We ran r2SCAN meta-GGA on the (101) surface of DyPdSi [Pnma] and found that its WF is 3.07 eV.
When WO2Cl2 [Cc] is calculated with HSE06 hybrid DFT, the calculated band gap is 3.19 eV. Experimentally, it has a band gap of 2.8 eV (UV-vis diffuse reflectance).
We ran r2SCAN meta-GGA on Ni2Cu3Al6 [P-3m1] and found that its atomic volume is 13.2 Å³ per atom.
We ran r2SCAN+rVV10 on Mo2Zn3B2 [Cmmm] and found that its density is 8.29 g/cc, its cohesive energy Ec is 4.44 eV/atom and its DOS at EF is 0.611 per eV per atom.
When Ca3Si4(100) [C2/c] is calculated with r2SCAN meta-GGA, the E_surf is 0.58 J m-2.
When Si: the Si(001) surface with 3 P and 3 H added, and 2 Si removed, structure bd3f89 is calculated with r2SCAN meta-GGA, the energy relative to the initial configuration is -3.67 eV.
When BaNiAs [P213] is calculated with DFT (PBEsol), the calculated band gap is 0.00 eV.
When CuFe2S6 [P21/c] is calculated with r2SCAN+rVV10, the atomic volume is 14.3 Å³ per atom.